| formula | space group | theory | cell volume per atom [Å^3/atom] | measured |
|---|---|---|---|---|
| potassium dichloroiodate | C2/c | DFT (LDA) | 34 | KICl2 (P21/c): volume 33.47 Å³/atom (diffraction) |
| Au2Cu8Ge | C2/m | MACE-MPA-0 (machine-learned potential) | 14 | - |
| V<sub>4</sub>CrMn<sub>3</sub> | P4/mmm | SevenNet-0 (machine-learned potential) | 12 | - |
| AtCl<sub>3</sub> | Cmc2<sub>1</sub> | PET-MAD-S 1.6+D3(BJ) (machine-learned potential) | 31 | - |
| MgYPt<sub>2</sub>Si<sub>2</sub> | P-3m1 | r²SCAN+SOC | 17 | - |
| RhNiZn<sub>2</sub> | Fm-3m | DFT-PBEsol | 12 | - |
| Ag<sub>4</sub>Au<sub>4</sub>Sn | Imm2 | DFT-r2SCAN | 18 | - |
| Y<sub>2</sub>Fe<sub>2</sub>Ga | P2/m | HSEsol | 19 | - |
| calcium orthostannate | I4/mmm | rigid-ion Morse (force field) | 14 | Ca2SnO4 (Pbam): volume 13.02 Å³/atom (diffraction) |
| Ba<sub>3</sub>SiS<sub>3</sub>O<sub>2</sub> | Cmm2 | DFT-r2SCAN | 26 | - |
| BaSr<sub>2</sub>Zn<sub>4</sub> | Immm | DFT-PBEsol | 29 | - |
| Y<sub>2</sub>RuCo | Fm-3m | DFT-PBEsol | 18 | - |
| Nb2Mo2WAl | Cm | DFT-HSE06 | 16 | - |
| Pb8Se3Te5 | P2/m | LAK | 35 | - |
| Ti3Mo2Co | P4/mmm | SevenNet-0 (machine-learned potential) | 15 | - |
| Ta4Mo2Zn3Ga | Amm2 | SG4 | 16 | - |
| InSe<sub>2</sub> | C2/m | DFT (LDA) | 25 | - |
| Ba2Nb2O7 | C2/m | DFT-HSE06 | 20 | - |
| Ti<sub>2</sub>CoNi | Amm2 | SevenNet-0 (machine-learned potential) | 14 | - |
| ordered Mg<sub>0.25</sub>Zn<sub>0.75</sub>O | Pmmm | DFT-PBEsol | 10 | - |
| LiSiGeAs<sub>3</sub> | Cc | HISS+SOC | 22 | - |
| Ba<sub>3</sub>SrCu<sub>2</sub>Si<sub>4</sub>O<sub>14</sub> | Cm | DFT-HSE06 | 15 | - |
| Ba<sub>3</sub>RuPd<sub>4</sub>Au<sub>4</sub> | P2 | DFT-PBEsol | 21 | - |
| Ba<sub>5</sub>SrLu<sub>4</sub>O<sub>10</sub>Te<sub>2</sub> | I4mm | BEEF-vdW | 21 | - |